First-principles data

Formula & Space group & Case & lab value & Method & Work function φ [eV] \\
\hline
hexagonal iron germanide (10-10) surface & - & t_film = 14.3 Å & - & GGA-PBE & 4.39 \\
tetragonal Ti2CN (110) surface & P4/mmm & t_film = 8.5 Å & - & GGA-PBE & 3.56 \\
orthorhombic NbMn (010) surface & Cmmm & t_film = 6.8 Å & - & GGA-PBE & 4.33 \\
ordered MoSi0.5Ge0.5 & - & (100)-oriented film, about 10 Å thick, with tungsten in place of the outermost molybdenum & - & GGA-PBEsol & 4.44 \\
orthorhombic carbon & Fmmm & two-dimensional structure, layer number N = 1 & C (graphene, P63/mmc): work function 4.6 eV (monolayer) & HSE & 4.29 \\
MoP2 & Cmc21 & (010) surface, 16.8 Å film & - & r²SCAN & 4.90 \\
FeB-type titanium monosilicide (100) surface & - & t_film = 9.6 Å & - & LDA & 3.24 \\
orthorhombic Hf4CN (100) surface & Cmmm & t_film = 15.2 Å & - & GGA-PBE & 3.58 \\